First-principles data

Compound  Space group  System  measured  Functional  Remark  Result
tetragonal HfV<sub>3</sub>P<sub>2</sub>  I4mm, #107  -1.5% biaxial strain in the (110) plane  -  HSE06  -  volume 13.5 Å³/atom
Sb2S2Te  R-3m  -0.75% biaxial strain in the (0001) plane  -  HSE06+D3(BJ)  -  theoretical band gap 1.24 eV
trigonal GST-147  -  +0.75% uniaxial strain along [11-20]  -  HSE06  -  theoretical smallest direct gap 0.523 eV
tetragonal Mg<sub>3</sub>Co<sub>2</sub>Ga  P4/mmm, #123  -  -  SevenNet-l3i5 (machine-learned potential)  -  lowest optical phonon at the zone centre (negative if imaginary) 89.80 cm⁻¹
tetragonal LaAu<sub>2</sub>Zn<sub>2</sub>  I4/mmm, #139  +1% uniaxial strain along [001]  -  PBEsol  -  lowest optical phonon at the zone centre (negative if imaginary) 58.24 cm⁻¹
Cs2TeBr4I2  C2/m  -  -  LDA  doubtful  electron effective mass 0.35 m_e
orthorhombic BaZn  Cmcm, #63  -  -  LDA  doubtful: it includes the strain energy of another functional's geometry  formation energy -0.11 eV/atom
hexagonal VCoSi  P-62m, #189  -  -  PBEsol  -  formation energy -0.60 eV/atom
rhombohedral MgLu<sub>2</sub>RhO<sub>6</sub>  R-3, #148  -  -  SevenNet-l3i5 (machine-learned potential)  -  bulk modulus 116 GPa
triclinic Zn<sub>3</sub>CdAs<sub>4</sub>O<sub>14</sub>  P1, #1  -  -  WC  doubtful: it includes the strain energy of another functional's geometry  energy of mixing from Zn2As2O7 and Cd2As2O7 in the C2/c structure -7.778 meV/atom
FrBiBr6  R-3  +0.75% biaxial strain in the (11-20) plane  -  mBEEF  -  energy relative to the unstrained cell 0.014 meV/atom; mean in-plane stress, positive in tension 0.112 GPa
aluminum antimonide  -  +1.5% biaxial strain in the (110) plane, other dimensions held  unstrained AlSb (F-43m): static permittivity 12.04  PBEsol  doubtful  static dielectric constant 13.8